Computed values

W5Ag3 (Cmm2); optB86b-vdW; calculated electronic band gap 0.0 eV
LiS (P63/mmc), under biaxial strain of +4.5% in the (0001) plane; MN15; calculated electronic band gap 4.6 eV
tetragonal BaTiO3 (P4mm), -1.2% uniaxial strain along [110]; HSE06; calculated electronic band gap 3.2 eV; vs experiment: BaTiO3 (P4mm): band gap = 3.2 eV (undoped)
Ni5CuAl4 (P4/mmm); HSE06; calculated electronic band gap 0.0 eV
Ge4SSe2Te (P2/m), under 6 GPa pressure; HSE03; calculated electronic band gap 0.0 eV
alpha-CF4, under 2 GPa pressure; PBEsol+D3(BJ); calculated electronic band gap 11.1 eV
γ-Cu3Sn; r2SCAN; calculated electronic band gap 0.0 eV; vs experiment: Cu3Sn (Cmcm): band gap = 0 eV (metallic, no gap)
Fe6InSb (P4/mmm), +3.6% biaxial strain in the (001) plane, other dimensions held; HSE06; calculated electronic band gap 0.0 eV
Pb2AlNbO6 (Fm-3m); LDA; calculated electronic band gap 2.5 eV
W5Al (C2/m); HSE06; calculated electronic band gap 0.0 eV
NbVSi3C5 (P3m1); r2SCAN; calculated electronic band gap 0.0 eV
Sc2Si3Ge (Pm); HSE06; calculated electronic band gap 0.0 eV